Computed values

At the DFT-LDA level, chalcopyrite zinc germanium arsenide (remark: without LO-TO splitting) shows an ω_max(Γ) of 277 1/cm. In the lab, it shows a highest zone-centre phonon of 276 cm⁻¹ (room-temperature micro-Raman). According to SevenNet-0 (machine-learned potential), Ag2Ga2SSe3 (space group C2) (+0.8% biaxial strain in the (001) plane) (remark: without LO-TO splitting) has an ω_max(Γ) of 288 1/cm. According to MACE-MPA-0 (machine-learned potential), orthorhombic MgPdPtSn (space group Pmmm) (remark: without LO-TO splitting) has an ω_max(Γ) of 223 1/cm. At the r2SCAN meta-GGA level, monoclinic In2Ir (space group C2/m) (biaxially strained by +3% in the (001) plane) (remark: without LO-TO splitting) shows an ω_max(Γ) of 172 1/cm. At the HSEsol level, cubic MnPbRhTi (space group F-43m) (remark: without LO-TO splitting) shows an ω_max(Γ) of 248 1/cm. At the DFT (PBEsol) level, RuW2C2N (space group Amm2) (remark: without LO-TO splitting) shows an ω_max(Γ) of 738 1/cm. According to DFT (PBEsol), Ga2AlP2As (space group I-4m2) (remark: without LO-TO splitting) has an ω_max(Γ) of 431 1/cm. According to DFT (PBEsol), hexagonal InNi3Sn2 (space group P6/mmm) (biaxially strained by +3% in the (0001) plane) (remark: without LO-TO splitting) has an ω_max(Γ) of 249 1/cm. According to DFT (PBEsol), CuAlS2 (space group P-4m2) (at 6 GPa) (remark: without LO-TO splitting) has an ω_max(Γ) of 479 1/cm. Measurements on CuAlS2 (I-42d) at ambient pressure find a highest zone-centre phonon of 446 cm⁻¹ (single crystal, 300 K, Raman scattering). At the PET-MAD-S 1.6 (machine-learned potential) level, tetragonal Ge2Nb2TiY (space group P4mm) (remark: without LO-TO splitting) shows an ω_max(Γ) of 256 1/cm. According to DFT (PBEsol), MgCdSeS (space group Pmm2) (-0.75% biaxial strain in the (001) plane) (remark: without LO-TO splitting) has an ω_max(Γ) of 271 1/cm. At the DFT (PBEsol) level, TiCr2 (space group Fd-3m) (-0.5% uniaxial strain along [111]) (remark: without LO-TO splitting) shows an ω_max(Γ) of 426 1/cm. According to DFT (PBEsol), orthorhombic BaTiO3 (BTO) (space group Amm2) ([001], [010] shear strain component = +0.75%) (remark: without LO-TO splitting) has an ω_max(Γ) of 519 1/cm. In the lab, unstrained BaTiO3 (Amm2) shows a highest zone-centre phonon of 532 cm⁻¹ (Raman scattering). At the PET-OMAD-S (machine-learned potential) level, monoclinic NbSi4Ti2Zr (space group Pm) (remark: without LO-TO splitting) shows an ω_max(Γ) of 436 1/cm. According to r2SCAN meta-GGA, trigonal CaGa2Pd2Sr (space group P-3m1) (in the unit cell of SrCaAu2Ga2) (remark: without LO-TO splitting) has an ω_max(Γ) of 205 1/cm. At the HSE06 hybrid DFT level, In4AlP4As (space group Imm2) (-1.5% biaxial strain in the (010) plane) (remark: without LO-TO splitting) shows an ω_max(Γ) of 412 1/cm.